Simulation summary

crystal & symmetry & system & method & volume [Å³ per atom] & expt. \\
\hline
HfOTe & P4/nmm, no. 129 & - & DFT (r2SCAN) & 20.2 & - \\
Ta2V4C3N3 & P3m1 & - & MACE-MPA-0 (machine-learned potential) & 9.6 & - \\
Cr6PdPtN2 & Fm-3m, no. 225 & - & SevenNet-l3i5 (machine-learned potential) & 11.4 & - \\
RbCsPtF6 & P312, no. 149 & - & DFT (PBEsol) & 22.3 & - \\
LaPdGaN & P4/nmm & - & DFT (PBEsol) & 17.1 & - \\
KScZr2O6 & Imm2, no. 44 & - & SevenNet-0 (machine-learned potential) & 13.4 & - \\
Ti3GeO8 & P-4m2, no. 115 & - & DFT (r2SCAN) & 23.4 & - \\
SrCa4Bi2O2 & Pmm2, no. 25 & - & DFT (PBEsol) & 24.5 & - \\
BaPbBO3Br & P3, no. 143 & (0001) biaxial strain, ε = -2.4% & DFT (r2SCAN) & 22.7 & - \\
RbCdCl3 & P63/mmc, no. 194 & (10-10) biaxial strain, ε = +0.75% & r²SCAN+D3(BJ)-ATM+SOC & 28.7 & unstrained RbCdCl3 (Pnma): volume = 26.90 Å³/atom (diffraction) \\
In2AsN & P4/mmm & at 2 GPa & DFT (r2SCAN) & 17.8 & - \\
Ga3BN2P2 & P-4m2 & - & DFT (PBEsol) & 13.3 & - \\
Rh2As2SeS & Pm & - & DFT (r2SCAN) & 17.6 & - \\
Hf3Zn2In & P4/mmm, no. 123 & ε_[001] = +0.5%, uniaxial & DFT (r2SCAN) & 18.9 & - \\
Sb3Se2 & R-3m, no. 166 & (0001) biaxial strain, ε = -1.2% & r²SCAN+SOC & 28.3 & - \\
Sc3Pd2Zn3Si & P-62m & - & DFT (LDA) & 16.1 & - \\